We ran r2SCAN+rVV10 on L12 TiIr3(111) [Pm-3m] (6.6 Å thick) and found that its density of states within about 0.2 eV of the Fermi level is 1.062 states/eV per atom.
We ran HSE06 on a neutral Ag antisite on the Al site (next to 4 Ag and 8 Al) in Ag3Al5 [P2/m] (simulation box of 32 atoms) and found that its density of states within about 0.4 eV of the Fermi level is 0.272 states/eV per atom.
When a neutral Zn vacancy in CdZnSeTe [I212121] (32-atom cell, from the pure elements) is calculated with r2SCAN+SOC (remark: doubtful: it includes the strain energy of another functional's geometry), the formation energy is 2.84 eV.
We ran PBEsol on Si2CSn [Fmm2] and found that its formation energy is 0.40 eV per atom.
We ran HLE17 on HfZr4MoN6 [Pm] and found that its density of states within about 0.4 eV of the Fermi level is 0.425 states/eV per atom.
We ran r2SCAN on AuCu3Al2(001) [I41/amd] (23.0 Å thick) and found that its work function is 4.63 eV.
We ran r2SCAN on the (11-20) surface of Ga3B2NP4 [R3m] (5.2 Å film) and found that its mean distance to the nearest neighbour is 1.970 Å, its distance between the film's outermost nuclei is 4.285 Å and its shortest distance between two atoms is 1.862 Å.
When Fe2P2O7(010) [P21/c] (4.9 Å thick) is calculated with PBEsol, the surface energy is 0.58 J/m².
When Y replacing W in NiWO4 [P2/c] (1/4 substitution) is calculated with HSE06 (remark: not the ground state), the calculated widest gap near the Fermi level is 1.264 eV, the calculated gap between filled and empty levels is 1.264 eV, the net spin moment of the cell is 5 μB and the largest spin moment on one atom is 1.720 μB. Experiment gives undoped NiWO4 (monoclinic wolframite, P2/c) a band gap of 3.0 eV (powder, 300 K, optical absorption).
We ran HSE06 on the (001) surface of MgZnSi2O6 [C2/c] (5.0 Å film) and found that its ionization energy is 7.04 eV.
We ran PBEsol on Sn replacing In (site 1 of 6) in In3P2Sb [Cm] (1/18 substitution) (remark: doubtful) and found that its substitution energy is 0.68 eV.
We ran r2SCAN+D4 on Mg4CuO5 [I4/mmm] and found that its density of states within about 0.2 eV of the Fermi level is 0.097 states/eV per atom, its spin polarisation near the Fermi level is -96.17 % and its largest spin moment on one atom is 0.650 μB.
When a neutral As vacancy (next to 2 Nb, 3 P and 1 Ta) in Ta2Nb2As5P3 [Cm] (36-atom cell, from the pure elements) is calculated with r2SCAN, the formation energy is 3.02 eV.
We ran LDA (VWN) on Ti2WCu(110) [P4/mmm] (8.9 Å thick) and found that its density of states within about 0.2 eV of the Fermi level is 1.088 states/eV per atom.
We ran HSE12s on CuGeAsS(11-20) [R3m] (7.6 Å thick) and found that its ionization energy is 5.70 eV.
We ran PBEsol on BaSbAs(11-20) [P3m1] (7.2 Å thick) and found that its density of states within about 0.2 eV of the Fermi level is 0.456 states/eV per atom.
When NH4At(110) [P-43m] (9.2 Å thick) is calculated with r2SCAN, the ionization energy is 5.06 eV.
When Pd4Al [P213] is calculated with LDA, the density of states within about 0.4 eV of the Fermi level is 0.679 states/eV per atom.
We ran r2SCAN on the (11-20) surface of AlGaN2 [P3m1] (4.7 Å film) and found that its calculated smallest direct gap is 1.969 eV.
When a 2D form of ordered HfS1.5Se0.5 [Pm] (N = 3 layers) is calculated with HSE06+D3, the calculated smallest direct gap is 1.672 eV.
We ran LDA on Mg6Pd2Cu [P-3m1] and found that its density of states within about 0.4 eV of the Fermi level is 0.330 states/eV per atom.
When Sr5Sn2(001) [C2/c] (12.6 Å thick) is calculated with PBEsol, the surface energy is 0.64 J/m².
When the (11-20) surface of In4AlP4Sb [Cm] (4.2 Å film) is calculated with PBEsol, the ionization energy is 5.39 eV.
We ran BEEF-vdW on a (101) film of GdCo2B2 (about 10 Å thick, with Pt for the outermost Co) and found that its work function is 5.25 eV.